Computed values

- CdAl4P4Se in R3m: HSE computed smallest direct band-gap energy E_g,dir 3.09 eV, density ρ 3.22 g/cm³, formation energy with respect to competing phases 37 meV per atom
- L12 Cu3Ag in Pm-3m: r²SCAN formation energy 0.10 eV per atom
- magnesium vanadium oxide MgV13O18 in P1, No. 1: r2SCAN+U volume 10.8 Å^3/atom
- LaHgSn2 in P4/mmm: r²SCAN volume 27.0 Å^3/atom
- copper zirconium telluride Cu3Zr3Te8 in R-3m, No. 166: Meep, on r2SCAN wire-grid polarizer extinction ratio at 365 nm 16.9 dB, WGP transmittance at 365 nm 71 %
- uranium platinum carbide U2PtC2 in I4/mmm, No. 139: r²SCAN density ρ 14.55 g/cm³, formation energy with respect to competing phases 0 meV per atom, cohesion energy 6.86 eV per atom, electronic DOS g(E_F) 0.63 per eV per atom
- Ni3 Se1 Te1 in P21/m, No. 11: r2SCAN+rVV10 photon-energy span of the hyperbolic band 0.00 eV, C* value in CIELAB colour space 14, CIE 1976 lightness (L*) 77, a* 5, CIE 1976 colour parameter b* 13, lowest of the three principal plasma energies 2.41 eV
- Bi4In2Se9 in P-3c1: HSE06+D3 magnetic moment per atom 0.00 μ_B/atom
- O11 P2 Te3 in P21/c, No. 14: r2SCANh (remark: without LO-TO splitting) maximum zone-center phonon frequency (no LO-TO splitting) 1190 cm⁻¹
- As4 Cd1 In2 Si1 in I-42m, No. 121: AMSET without the carriers' screening of phonons (r2SCAN's bands fitted to HSE06's, with spin-orbit coupling) polar optical phonon (POP) fraction of intrinsic hole scattering at 600 K 90 %, ratio of the maximum p-type power factor along the best axis to the worst-axis power factor at the same carrier concentration (AMSET, 600 K) 1.2, AMSET best-axis power factor S²σ at optimal hole doping at 600 K 33.4 μW/(cm K²), hole conductivity σ_p from AMSET (10¹⁹ holes/cm³, 600 K) 72 S/cm, μ_h (p = 10¹⁹ cm⁻³, 600 K, AMSET) 45 cm²/Vs
- AgCdAlTe3 in C2221: HSEsol formation energy -0.48 eV per atom
- Sc2WO6 in P42/mnm: HSE computed E_gap 3.99 eV
- ilmenite-type magnesium metagermanate, temperature: 600: r²SCAN lattice thermal conductivity along [001] at 600 K obtained by solving the BTE with r2SCAN force constants 6.63 W/m-K
- YNi2Ge3 in I4/mmm: r²SCAN density ρ 7.18 g/cm³, formation energy with respect to competing phases 12 meV per atom, cohesion energy 4.76 eV per atom, electronic DOS g(E_F) 0.48 per eV per atom
- BaSrTi2O6 in I4mm: HSE06, of the electrons alone, at long wavelengths linear birefringence 0.082, refractive index 2.222 [measured: Ba0.5Sr0.5TiO3 (alloy, Pm-3m): refractive index 1.97 (film, at 800 nm)]
- magnesium niobium oxide Mg3Nb2O8 in I41/a, No. 88: r2SCAN, harmonic minimum optical phonon frequency at q = 0 (r2SCAN, imaginary given as negative) 58 cm⁻¹, highest zone-centre mode frequency from r²SCAN, neglecting LO–TO splitting 859 cm⁻¹, lowest cell-doubling phonon frequency (r2SCAN, negative if imaginary) -40 cm⁻¹, r2SCAN imaginary soft-mode frequency (most negative value, 0 if none) -40 cm⁻¹, highest frequency in the r²SCAN phonon dispersion 869 cm⁻¹
- Sc2InAl2 intermetallic in P4/mbm, No. 127: r²SCAN volume 20.2 Å^3/atom
- Cu2In2Se3S in C2: r2SCANh volume 23.6 Å^3/atom
- CdAlSbTe in Pmn21, temperature: 300: Boltzmann equation in r2SCAN+rVV10 direction-averaged lattice thermal conductivity κ_L at room temperature from dispersion-corrected r2SCAN 5.24 W/m-K, minimum over directions of the lattice thermal conductivity κ_l at room temperature from r2SCAN Boltzmann transport 4.07 W/m-K, κ_L,max/κ_L,min at room temperature (r2SCAN, BTE) 1.61, average phonon linewidth-to-frequency ratio at room temperature from the Boltzmann transport equation with r2SCAN 1.19 %, Wigner coherence term as a fraction of the total lattice thermal conductivity at room temperature (r2SCAN, Boltzmann transport) 1.11 %
- Ca5Au2N4 in P4/ncc: r²SCAN density ρ 5.23 g/cm³, formation energy with respect to competing phases 20 meV per atom, cohesion energy 4.14 eV per atom
- mercury beryllium selenide HgBeSe2 in I-42d, No. 122: HSE computed E_gap 1.86 eV
- rock-salt zirconium nitride: vdW-DF-cx volume 11.9 Å^3/atom [measured: volume 11.99 Å³/atom (diffraction)]
- hafnium tantalum carbide HfTa3C4 in Cmmm, No. 65: GGA-PBEsol density ρ 14.25 g/cm³, formation energy with respect to competing phases -1 meV per atom, electronic DOS g(E_F) 0.30 per eV per atom
- strontium rhodium carbide Sr2RhC2 in P-3m1, No. 164: r²SCAN fraction of the positive contribution to thermal expansion canceled by modes with negative Grüneisen parameters at room temperature (r2SCAN) 1 %, direction-averaged CLTE at room temperature (full QHA with r2SCAN) 11.4 10⁻⁶/K